Calculated properties

We ran HSE12 on a two-dimensional (2D) nanosheet of lead cadmium iodide Pb$_{2}$CdI$_{6}$ (P-31m, No. 162) (2L) and found that its E$_{vac}$ − E$_{CBM}$ is 3.41 eV.
When a neutral V$_\text{Nb}$ center (site 1 of 2) in hafnium tantalum niobium nitride HfTa$_{3}$Nb$_{2}$N$_{6}$ (P3m1, No. 156) (48-atom supercell, referenced to the pure elements) is calculated with DFT-PBEsol, the E$_{f}$ is 2.28 eV.
We ran DFT-PBEsol on a thin film exposing the (11-20) face of calcium niobium boride CaNbB$_{4}$ (roughly 8 Å in thickness, outermost Ca sites occupied by Mg) and found that its vacuum work function is 4.45 eV.
We ran TM on platinum monoboride (I4/mmm, No. 139) (remark: doubtful: it includes the strain energy of another functional's geometry) and found that its ΔE$_{f}$ is -0.05 eV atom⁻¹.
When a Sn$_\text{Ag}$ center in L1₂-ordered Pt$_{3}$Ag (1 out of 8) is calculated with mBEEF (remark: doubtful: it includes the strain energy of another functional's geometry), the ΔE$_{sub}$ is -1.75 eV.
When the (100) surface of Cd$_{2}$HgSe$_{2}$Te (Imm2, No. 44) (11.0 Å slab) is calculated with HSE12+SOC, the calculated band gap E$_{g}$ is 1.63 eV.
When Au3Ge2 (P-1) is calculated with DFT-PBEsol, the electronic density of states near the Fermi level (within about 0.2 eV) is 0.350 states/eV per atom.
When HgSnTe₄Tl₂ (100) (I4̄2m) (8.4-Å-thick slab) is calculated with DFT-HSE06, the valence band maximum below the vacuum level is 5.73 eV.
We ran r²SCAN+rVV10 on the (100) surface of intermetallic TaCo$_{2}$Al$_{5}$ (I4/mmm, No. 139) (3.9 Å slab) and found that its magnetization M is 0.27 Bohr magnetons per atom.
We ran EV93 on a neutral V$_\text{Pt}$ center in platinum digermanide (P-1, No. 2) (calculated in a cell of 36 atoms) and found that its electronic density of states near the Fermi level (within about 0.4 eV) is 0.406 states/eV per atom.
When Hg$_{2}$B$_{23}$P$_{10}$As$_{10}$Sb$_{5}$ (P1, No. 1) (close dopant pair) is calculated with DFT (LDA) (remark: doubtful: it includes the strain energy of another functional's geometry), the pair interaction energy (negative = attractive) is -1.920 eV.
When a neutral Sb vacancy in tetragonal Na3SbS4 (P-421c) (32-atom cell, from the pure elements) is calculated with DFT (LDA) (remark: doubtful: it includes the strain energy of another functional's geometry), the E$_{f}$ is 5.76 eV.
We ran DSH on ordered AlAs$_{0.375}$P$_{0.125}$Sb$_{0.5}$ (C2, No. 5) and found that its calculated band gap E$_{g}$ is 1.86 eV.
As measured, Ag2GeS3 (Cmc21) has a band gap of 2.04 eV (powder, UV-vis diffuse reflectance). When Ag2GeS3 (Cc) is calculated with TPSSh, the calculated band gap E$_{g}$ is 1.31 eV.
We ran DFT-r2SCAN on ordered Pb$_{2}$CdSe$_{1.5}$Te$_{1.5}$ (Cm, No. 8) and found that its lattice parameter along the a axis is 14.53 angstrom, its b is 4.397 angstrom and its c is 12.38 angstrom.
We ran HISS on the yttrium scandium nitride Y$_{5}$ScN$_{6}$ (C2/m, No. 12) and found that its calculated direct band gap is 2.164 eV.
We ran r²SCAN+rVV10 on a P$_\text{Se}$ center in Sr$_{2}$Mn$_{2}$OSe$_{2}$F$_{2}$ (I4/mmm, No. 139) (1 out of 8) (remark: doubtful) and found that its total spin moment per cell is 0.002 Bohr magnetons and its maximum atom-resolved spin moment is 4.048 Bohr magnetons.
We ran AM05 on the lanthanum aluminum silicide La$_{2}$AlSi (P2$_{1}$/m, No. 11) (remark: doubtful: it includes the strain energy of another functional's geometry) and found that its ΔE$_{f}$ is -0.56 eV atom⁻¹.
We ran DFT-HSE06 on the (100) surface of intermetallic BaZn$_{3}$Ga (I4mm, No. 107) (6.7 Å slab) and found that its vacuum work function is 3.17 eV.
When the (001) surface of titanium monotelluride (Pnma, No. 62) (10.0 Å slab) is calculated with HISS+SOC, the calculated band gap E$_{g}$ is 0.00 eV.
When Fe2Co3Ge (P-3m1) is calculated with DFT-r2SCAN, the electronic density of states near the Fermi level (within about 0.4 eV) is 0.309 states/eV per atom, the electron spin polarization in an energy window around E$_{F}$ is -4.78 % and the maximum atom-resolved spin moment is 3.174 Bohr magnetons.
When ScHfIr2 (P4/mmm) is calculated with TM (remark: doubtful), the electronic density of states near the Fermi level (within about 0.4 eV) is 0.485 states/eV per atom.
When a (110) film of Sr4RhAg2 (about 13 Å thick (on the ordered crystal's own axes), with Ba for the outermost Sr) is calculated with DFT-PBEsol, the mean nearest-neighbour distance is 2.851 angstrom and the thickness t measured between outermost atomic centres is 12.31 angstrom.
We ran DFT-r2SCAN on CaGa$_{2}$P$_{2}$O$_{7}$ (R32, No. 155) and found that its directionally averaged hole effective mass (harmonic mean) is 1.854 m_e.